Computed values

AlTi₃B (Pm3̄m, no. 221), -2.4% [110] uniaxial strain
functional: revPBE
electronic density of states near the Fermi level (within about 0.2 eV): 0.606 states/eV per atom

PZT 50/50 (Pb₂ZrTiO₆) (P4/mmm, no. 123), 6 GPa
functional: HSE06
computed minimum direct band gap: 2.821 eV

In₂Zn₂S₅ (P3̄m1, no. 164)
functional: vdW-DF-C09
atomic volume: 19.3 Å^3/atom
lab value: In2Zn2S5 (R3m): volume = 22.00 Å³/atom (diffraction)

MgPbSSe (R3m, no. 160)
functional: PET-OMat-S (machine-learned potential)
remark: without LO-TO splitting
highest Γ-point phonon frequency: 323 cm⁻¹

ZnPdNi₃Co₃ (P4mm, no. 99)
functional: MACE-MPA-0 (machine-learned potential)
second-order elastic constant C44: 117.1 GPa

magnesium phosphide (Mg₃P₂) (Pn3̄m, no. 224)
functional: MACE-MPA-0 (machine-learned potential)
atomic volume: 21.6 Å^3/atom
lab value: volume = 20.75 Å³/atom (diffraction)

LuScAl2O6 (P4/mmm)
functional: MACE-MPA-0 (machine-learned potential)
formation energy from the elements: -3.16 eV atom⁻¹

AlInSc₂O₆ (R3, no. 146)
functional: r2SCAN
remark: doubtful: it includes the strain energy of another functional's geometry
formation energy from the elements: -3.13 eV atom⁻¹

RbBe2BO3F2 (R32), -3% uniaxial strain along [0001], other dimensions held
functional: LDA
computed Eg: 5.99 eV
lab value: unstrained RbBe2BO3F2 (R32): optical gap = 8.18 eV (UV absorption edge)

Ni₂PCl (P4̄m2, no. 115), +1.6% (110) biaxial strain
functional: PBE
atomic volume: 16.0 Å^3/atom

AlIn₃Mn₆Tb₁₀ (R3, no. 146)
functional: PBE
atomic volume: 24.2 Å^3/atom

Co2ZnO3 (C2/m), spins alternating (010) planes
functional: PBE
net magnetic moment μ: 0.00 μ_B/atom

BiSbSe₄ (Cmcm, no. 63)
functional: PBE
computed Eg: 0.00 eV

disilicon dinitride oxide (Si₂N₂O) (Cmc2₁, no. 36), -1% (100) biaxial strain
functional: PBEsol
computed Eg: 5.03 eV

ferroelectric orthorhombic zirconium dioxide, +2.4% [001] uniaxial strain
functional: HSE06@PBE
computed Eg: 5.82 eV
lab value: ZrO2 (phase not stated): band gap = 5.8 eV (gate oxide)

soda ash (Na₂CO₃) (C2/m, no. 12)
functional: SevenNet-l3i5+D3(BJ) (machine-learned potential)
atomic volume: 11.4 Å^3/atom
lab value: volume = 11.56 Å³/atom (295 K, diffraction)

NbTaLi₂O₆ (R3̄, no. 148), -1% [112̄0] uniaxial strain
functional: PBEsol
computed minimum direct band gap: 2.983 eV

ordered Zr₀.₅Ti₀.₅Si₂ (F222, no. 22), +1% [001] uniaxial strain
functional: PET-MAD-S 1.6 (machine-learned potential)
atomic volume: 15.4 Å^3/atom

In2B3N4P (R3m)
functional: PBE+D3(BJ)
electronic density of states near the Fermi level (within about 0.2 eV): 0.201 states/eV per atom

Bi2S3, sheet, on the lattice of Bi2Se3
functional: r2SCAN
ionisation energy: 6.77 eV

SrPbTa2O6 (Fm-3m)
functional: PBE
atomic volume: 13.5 Å^3/atom

ordered AlP₀.₅Sb₀.₅ (R3m, no. 160)
functional: PET-MAD-S 1.6 (machine-learned potential)
remark: without LO-TO splitting
highest Γ-point phonon frequency: 411 cm⁻¹

Pb₄S₂SeTe (Pm, no. 6)
functional: PET-OMat-S (machine-learned potential)
remark: doubtful: it includes the strain energy of another functional's geometry
formation energy from the elements: -0.48 eV atom⁻¹

Fe₂Ni (C2/m, no. 12)
functional: MEAM (force field)
remark: doubtful: it relaxed to a cell whose proportions differ from the given one's by over 8%
bulk modulus B0: 173 GPa
lab value: Fe2Ni (alloy, Fm-3m): bulk modulus = 101.6 GPa (298 K, adiabatic)